Simulation summary

tetragonal PbTiO3 (P4mm), +1% biaxial strain in the (110) plane / DFT-PBEsol / volume 12.8 A^3/atom; vs experiment: unstrained PbTiO3 (P4mm): volume 12.66 Å³/atom (90 K, diffraction)
Al3As4In3N2 (P3m1) / MACE-MPA-0 (machine-learned potential) / volume 21.5 A^3/atom
CInTi2 (P63/mmc), 12 GPa / DFT-PBEsol / volume 13.6 A^3/atom
ZrNiGe2 (Pmn21) / DFT (LDA) / volume 15.4 A^3/atom
MnP-type platinum silicide / SevenNet-l3i5 (machine-learned potential) / volume 15.4 A^3/atom; vs experiment: volume 14.79 Å³/atom (diffraction)
hexagonal barium chloride / DFT-PBE / volume 30.4 A^3/atom; vs experiment: BaCl2 (Fm-3m): volume 32.95 Å³/atom (diffraction)
Hf3S4Se2 (P-3m1), -1% biaxial strain parallel to (0001) / rev-vdW-DF2 / volume 22.6 A^3/atom
CGe3Si4 (P-43m) / PET-OMAD-S (machine-learned potential) / volume 17.9 A^3/atom
AuInO2 (R-3m), -3% axial strain in the [11-20] direction / PET-MAD-S 1.6 (machine-learned potential) / volume 14.6 A^3/atom
LiO6RbTa2 (R3m) / DFT-PBEsol / volume 12.8 A^3/atom
ordered Ge0.375Si0.625 (Cm), 4 GPa / SevenNet-l3i5 (machine-learned potential) / volume 20.6 A^3/atom
Bi6Se5Te (P3m1) / optB88-vdW / volume 32.5 A^3/atom